Cs2ZnSi (#63) ((001)-plane biaxial strain: -2%) was studied in HSE06, where its largest Cs–ligand distance in the first coordination shell equals 4.354 Å and its ε_zz (z normal to the (001) plane) equals 1.840 %.
Within optPBE-vdW, PbO2 (#141) ((100)-plane biaxial strain: +2%) is found to have a volume per atom of 17.3 Å3/atom. Measurements on unstrained PbO2 (P42/mnm) find a volume of 13.87 Å³/atom (diffraction).
Within LDA, MgZn7Te8 (#121) (remark: doubtful: it includes the strain energy of another functional's geometry) is found to have a formation energy of -0.30 eV per atom.
Within LDA, W2Mo2STe7 (#156) (remark: doubtful: the gap is so narrow that the bands may be crossed or inverted) is found to have a calculated direct gap E_g,dir of 0.331 eV.
CO2 (Pbcn) (at 1.5 GPa) was studied in PBEsol+D3(BJ) (remark: doubtful), where its harmonic average of the effective mass of holes over crystal directions equals 2.861 m₀.
Ba4SbBr5 (#12) was studied in MGGAC, where its calculated direct gap E_g,dir equals 2.272 eV.
Within MACE-MPA-0 (machine-learned potential), Ni3AuSn2 (#194) ((0001)-plane biaxial strain: +0.75%) is found to have a strain-induced change in total energy of 1.402 meV per atom and an average in-plane stress (tensile positive) of 1.732 GPa.
Zr4WN4 (#87) was studied in r²SCAN, where its DOS near E_F (about ±0.2 eV) equals 0.190 states/eV per atom.
Within r²SCAN, YNi4B (#191) (at 7.5 gigapascals) is found to have a lattice constant a of 4.880 Å, a unit cell dimension c of 6.803 Å, a density of 7.917 g/cm^3, a mean nearest-neighbour distance of 2.211 Å, a shortest B–X distance (X in the first shell) of 2.006 Å and a largest B–ligand distance in the first coordination shell of 2.006 Å.
Within DSH, C4H5N3O5 (#2) is found to have a calculated band gap of 5.39 eV.
SiO2 (#40) was studied in r2SCAN0, where its calculated direct gap E_g,dir equals 8.557 eV. As measured, SiO2 (P42/mnm) has an optical gap of 8.75 eV (single crystal, 290 K, optical absorption threshold).
Li3PS4 (#121) was studied in HSE06, where its calculated band gap equals 4.09 eV.
PtGe4 (#152) was studied in HSE06, where its formation energy equals -0.14 eV per atom.
Within HSE06, Fe2IrB3 (#155) is found to have a c33 of 751.3 GPa, a c44 of 227.4 GPa, a Poisson's ratio ν_H in the Hill approximation of 0.294, a longitudinal sound speed in the polycrystalline material of 7.141 km/s, a v_t (polycrystal) of 3.858 km/s and a Debye temperature from elastic constants of 621.6 K.
BaLaFe4O7 (#82) was studied in mTASK, where its largest atomic spin magnetic moment equals 3.848 μ_B.
Within AM05, MoAs2 (Cmc21) (-2% biaxial strain in the (001) plane) is found to have a DOS near E_F (about ±0.2 eV) of 0.197 states/eV per atom.
Within WC, Sr2Ca2SiGe (#74) is found to have a harmonic average of the effective mass of holes over crystal directions of 0.332 m₀.
TaWS2Te2 (P3m1) (-3.6% biaxial strain in the (0001) plane) was studied in r2SCAN+D3(BJ), where its lattice constant a equals 3.260 Å, its unit cell dimension c equals 27.15 Å, its density equals 9.092 g/cm^3, its mean nearest-neighbour distance equals 2.572 Å, its shortest S–X distance (X in the first shell) equals 2.405 Å and its largest S–ligand distance in the first coordination shell equals 2.426 Å.
P2Te3 (#164) (in the unit cell of As2Te3) was studied in r2SCAN+D3(BJ), where its bulk modulus B equals 16 GPa.
PdNi2Sn (#123) was studied in HSE06 (remark: doubtful: it includes the strain energy of another functional's geometry), where its formation energy equals -0.31 eV per atom.
Ca3Ag2Zn2P4 (#164) was studied in HSE06 (remark: doubtful: it includes the strain energy of another functional's geometry), where its formation energy equals -0.77 eV per atom.
Within PBEsol, Co4Pt5Cd (P4/mmm) is found to have a bulk modulus B of 229 GPa.
bismuthinite (Bi2S3) was studied in r2SCAN+rVV10, where its calculated direct gap E_g,dir equals 1.643 eV. When Bi2S3 (Pnma) is measured, the smallest direct gap is 1.7 eV (electrodeposited film).
Ta7Pt6 (R-3m) was studied in PBEsol (remark: without LO-TO splitting), where its top zone-centre optical mode equals 282 cm-1.